Computed values

Q: What does LDA give for HgZnSSe in R3m (+1% biaxial strain in the (0001) plane)?
A: The energy relative to the unstrained cell is 1.418 meV/atom and the mean in-plane stress, positive in tension is 0.974 GPa.

Q: What does PBEsol give for MnS in Cmc21 (+1.5% uniaxial strain along [100], other dimensions held)?
A: The mean distance to the nearest neighbour is 2.328 Å, the shortest distance from S to its first shell of neighbours is 2.328 Å and the longest distance from S to its first shell of neighbours is 2.345 Å.

Q: What does PBEsol give for AuCo in R-3m?
A: The formation energy is 0.33 eV per atom.

Q: What does HSE06@PBE give for a sheet of Bi3SbSe6?
A: The calculated smallest direct gap is 1.548 eV.

Task: estimate the PBEsol result for CdMnTe2 in Pmmm (+2.4% [010]/[100] shear strain).
Answer: net magnetic moment 0.00 μB per atom

Task: estimate the LDA result for GeO8TiZr2 in Cm (+2% (100) biaxial strain).
Answer: volume 13.1 Å³ per atom

Q: What does PBEsol give for Si3Ge3N8 in C2?
A: The formation energy is -0.66 eV per atom.

Task: estimate the HSEsol result for a nanosheet of WS2 (tungsten(IV) sulfide) (at the lattice parameters of WSe2).
Answer: calculated band gap 1.27 eV

Task: estimate the r²SCAN result for ordered In0.75Al0.25P0.75As0.25 in P3m1 (-0.75% uniaxial deformation along [0001]).
Answer: mean transverse strain 0.160 %

Task: estimate the r²SCAN result for ThOs2B2 in Fddd (+1.5% biaxial strain in the (010) plane).
Answer: longest distance from B to its first shell of neighbours 2.169 Å and strain normal to the (010) plane -1.095 %

Task: estimate the SevenNet-l3i5 (machine-learned potential) result for Ba3O8W2 in R-3m (remark: without LO-TO splitting).
Answer: highest zone-center phonon frequency 840 cm⁻¹

In the lab, unstrained CoSi (B20 cubic, P213) shows a highest zone-centre phonon of 423.4 cm⁻¹ (single crystal, 40 K, inelastic neutron scattering).
Task: estimate the GFN1-xTB (tight binding) result for B20 CoSi in P213 (+1% biaxial strain in the (001) plane, other dimensions held) (remark: without LO-TO splitting).
Answer: highest zone-center phonon frequency 394 cm⁻¹